Simulation summary

rVV10 predicts that Ga4TeSeS2 (space group Cm) (+1% biaxial strain in the (100) plane) has a V/N of 26.3 Å3/atom.

DFT-LDA predicts that tetragonal Zn2GaAl2 (space group I4/mmm, #139) has a V/N of 16.9 Å3/atom.

SOGGA gives tetragonal RuWO4 (space group I4_1md, #109) a V/N of 10.8 Å3/atom.

hybrid DFT (HSE06) gives hexagonal Sc4C2SbP (space group P-6m2, #187) a V/N of 16.9 Å3/atom.

GFN1-xTB (tight binding) gives tetragonal platinum(II) sulfide (PtS) (space group P4_2/mmc, #131) (remark: doubtful: it relaxed to a cell whose proportions differ from the given one's by over 8%) a V/N of 18.6 Å3/atom. Experimentally, it has a volume of 18.36 Å³/atom (diffraction).

DFT (r2SCAN) gives chalcopyrite magnesium silicon phosphide a V/N of 20.8 Å3/atom. As measured, it has a volume of 20.65 Å³/atom (diffraction).

DFT (PBEsol) predicts that trigonal WNb2AlC2 (space group P3m1, #156) has a V/N of 12.9 Å3/atom.

DFT (PBEsol) gives trigonal GaB2P2Sb (space group P3m1, #156) (pressure: 20 GPa) a V/N of 14.3 Å3/atom.

AM05 gives orthorhombic Sr2CdO3 (space group Imm2, #44) (+1.6% (001) biaxial strain) a V/N of 16.1 Å3/atom.

PET-MAD-S 1.6 (machine-learned potential) gives orthorhombic cesium nitrate (CsNO3) (space group Pmmn, #59) (+2% (100) biaxial strain) a V/N of 18.1 Å3/atom. Measurements on unstrained CsNO3 (P31) find a volume of 17.70 Å³/atom (diffraction).

LAK predicts that hexagonal chromium disilicide has a V/N of 11.7 Å3/atom. Measurements on CrSi2 (P6222) find a volume of 12.02 Å³/atom (diffraction).

DFT (PBEsol) predicts that ZrTiS4 (space group Imma) has a V/N of 20.7 Å3/atom.

DFT (PBEsol) gives tetragonal RuPt2RhAl2 (space group P-4m2, #115) a V/N of 16.6 Å3/atom.

DFT (r2SCAN) predicts that tetragonal BaTi2Ir2 (space group I4/mmm, #139) has a V/N of 21.3 Å3/atom.

mBEEF predicts that tetragonal Zr2WSi2 (space group P4/mbm, #127) has a V/N of 16.7 Å3/atom.

vdW-DF3-opt1 predicts that rhombohedral Na2CdSnBr6 (space group R3, #146) has a V/N of 29.8 Å3/atom.